Q: What does LDA give for Mg₃As₂P₄ (P4̄3m)?
A: The formation energy from the elements is -0.11 eV per atom.

Q: What does HSE06@PBE give for a two-dimensional (2D) nanosheet of GaTe (R3m) (2-layer stack)?
A: The computed bandgap is 1.38 eV.
In experiments on GaTe (C2/m), the band gap is 1.67 eV (nanostructure, 4 layers, room-temperature photoluminescence peak).

Task: estimate the r2SCAN+rVV10 result for a Cr-on-Ge substitution (Cr_Ge) in GeSiO₄ (P2₁/c) (1 of 8 replaced) (remark: doubtful: it includes the strain energy of another functional's geometry).
Answer: ΔE_sub -0.79 eV

Q: What does LDA give for a (101̄0)-oriented surface of hcp Y (thickness t = 15.6 Å) (remark: doubtful: it includes the strain energy of another functional's geometry)?
A: The surface energy σ is 1.07 J m⁻².

Task: estimate the GGA-PBE result for a neutral W monovacancy (V_W) in ω-WB₂ (B-rich case, periodic cell with 48 atoms).
Answer: energy of formation 1.07 eV

Task: estimate the r²SCAN result for Al2Ga2SbAs3 (Cmm2).
Answer: mean interatomic distance between gallium and its 4 nearest neighbouring atoms 2.513 Å

Q: What does r2SCAN+D4 give for GaAlS3 (R3c)?
A: The CBM effective mass is 0.50 m_0.

Task: estimate the GGA-PBE result for a (112̄0)-oriented surface of Ge₅Si₂C (P3m1) (thickness t = 9.4 Å).
Answer: computed direct band gap 0.300 eV

Task: estimate the revPBE+D3 result for Ge substituting for Ga (next to 1 In and 3 Te) in InGaSeTe (P3m1) (1 in 8) (remark: doubtful: the moment doesn't fit the electron count, so bands are partly filled on this k-mesh).
Answer: total magnetization of the cell 0.556 Bohr magnetons and largest atomic spin magnetic moment 0.093 Bohr magnetons

Q: What does GGA-PBE give for a Cl-on-Br substitution (Cl_Br) in rock-salt LiBr (Fm3̄m) (1 of 16 replaced)?
A: The computed widest gap in the density of states around E_F is 5.160 eV and the computed occupied-unoccupied gap is 5.160 eV.
In the lab, undoped LiBr (Fm-3m) shows an optical gap of 7.2 eV (lowest absorption peak).

Task: estimate the r²SCAN result for a (101̄0)-oriented surface of W₂MoN₃ (P6̄2m) (thickness t = 8.6 Å).
Answer: work function φ 4.64 eV

Q: What does GGA-PBEsol give for the (11-20) surface of LaYO3 (P3m1) (7.6 Å film)?
A: The valence band maximum below the vacuum level is 4.24 eV.